Simulation summary

DFT (r2SCAN) run on OSn2Ti6 (space group I4/mmm, No. 139) finished: cell volume per atom = 16 A^3/atom
DFT (r2SCAN) run on LaPtSi2 (space group Cmcm, No. 63) finished: E_f = -1.1 eV atom⁻¹
hybrid DFT (HSE06) run on Ba2F6OTi (space group Cc, No. 9) finished: cell volume per atom = 16 A^3/atom [measured: volume = 15.49 Å³/atom (diffraction)]
HSE06+D3 run on ErAgS2 (space group I41md) (remark: 4f levels left out) finished: theoretical band gap E_g = 1.9 eV